With HSE06, we obtain for AlLiMg2Se4 (space group I-4) a ΔEf of -1.32 eV atom⁻¹.
With PBEsol, we obtain for CoLa6Sn2 (space group P-62m) a ΔEf of -0.45 eV atom⁻¹.
Calculations on PtS8SnV2 (space group P2/m) with rVV10 yield a density of states within about 0.4 eV of the Fermi energy of 0.535 states/eV per atom, a spin polarization ratio near the Fermi energy of 57.44 %, a Hill-averaged shear modulus GH of 24.45 GPa, a Young's modulus E in the Hill approximation of 62.35 GPa, a maximum spin magnetic moment on a single atom of 1.121 μ_B and a Poisson's ratio (Hill) of 0.275.
Calculations on H2LaO4Yb (space group Pm) (-1.6% biaxial strain in the (100) plane) with r2SCAN (remark: 4f levels left out) yield a calculated smallest direct gap of 4.496 eV.
Calculations on Pt2Se3Te3Zr (space group P31m) with r²SCAN+D3(BJ) yield an atomic volume of 26.7 Å^3/atom.
Calculations on ordered ZnS0.5Se0.5 (space group Cm) (+0.5% uniaxial strain along [100]) with r2SCAN yield a calculated band gap of 2.20 eV.
Measurements on Ag2O (Pn-3m) find a formation enthalpy of -31.05 kJ/mol (298.15 K). With SevenNet-l3i5 (machine-learned potential), we obtain for Ag2O (space group Imma) a ΔEf of 0.01 eV atom⁻¹.
With PBEsol, we obtain for N2RbV (space group Fd-3m) (remark: doubtful) a ⟨ε∞⟩ of 21.14 and a long-wavelength refractive index n∞ averaged over polarisation directions of 4.598.
Calculations on Pb3Pt4Y2Zn (space group P-4m2) with r2SCAN yield a density of states within about 0.2 eV of the Fermi energy of 0.492 states/eV per atom.
With PBEsol, we obtain for Fe2InSi (space group P4/mmm) a stiffness matrix element C12 of 118.6 GPa, a stiffness matrix element C13 of 104.8 GPa, a stiffness matrix element C33 of 178.7 GPa, a stiffness matrix element C44 of 90.74 GPa, a maximum spin magnetic moment on a single atom of 0.775 μ_B and a Poisson's ratio (Hill) of 0.273.
With PBEsol, we obtain for Al8AsN2P3Sb2 (space group C2) (on the lattice of Ga8N2AsP3Sb2) a median ħω of optical transitions of 3.971 eV.
Experimentally, Li2MoO4 (R-3) has a volume of 13.49 Å³/atom (150 K, diffraction). Calculations on Li2MoO4 (space group Fd-3m) with r2SCAN yield an atomic volume of 10.6 Å^3/atom.